Calculated properties

Formula, Symmetry, Case, expt., Theory, Remark, Result
SrHgBr3, R3c, -, -, r²SCAN, -, ΔEf -1.57 eV per atom
cubic strontium titanate, -, uniaxial strain ∥ [001]: +0.5%, -, PET-OMat-S (machine-learned potential), -, total energy per atom referenced to zero strain 0.241 meV per atom; σ_uniaxial (tensile > 0) 1.271 GPa
SnGe2Se2Te, P-3m1, -, -, GGA-PBE, -, ΔEf -0.25 eV per atom
ScInN2, P4/mmm, -, -, GGA-PBEsol, doubtful, total (electronic + ionic) dielectric constant 61.0
MgZn4S5, R3m, +1% biaxial strain in the (0001) plane, -, MACE-MPA-0 (machine-learned potential), -, "total energy per atom referenced to zero strain 1.720 meV per atom; average in-plane normal stress (+ tensile, − compressive) 1.302 GPa"
rutile ruthenium dioxide, -, under biaxial strain of +2.4% in the (001) plane, "unstrained RuO2 (P42/mnm): a = 4.497, c = 3.105 Å (diffraction); unstrained RuO2 (rutile, P42/mnm): density 6.97 g/cm³", r²SCAN, -, a 4.590 Å; cell parameter along the c axis 3.058 Å; crystallographic density Dx 6.860 g/cc; mean nearest-neighbour distance 1.968 Å; minimum first-shell distance around O 1.968 Å; maximum distance from O to its first-shell neighbors 1.993 Å
AuAg2Sn, Pmm2, +0.8% biaxial strain in the (010) plane, -, GGA-PBEsol, -, "density of states within about 0.2 eV of the Fermi energy 0.291 states/eV per atom; total energy per atom referenced to zero strain 0.930 meV per atom; average in-plane normal stress (+ tensile, − compressive) 0.994 GPa"
InBN2, R3m, under an applied pressure of 4 GPa, -, PET-OMat-S (machine-learned potential), without LO-TO splitting, ω_max(Γ) 1156 cm-1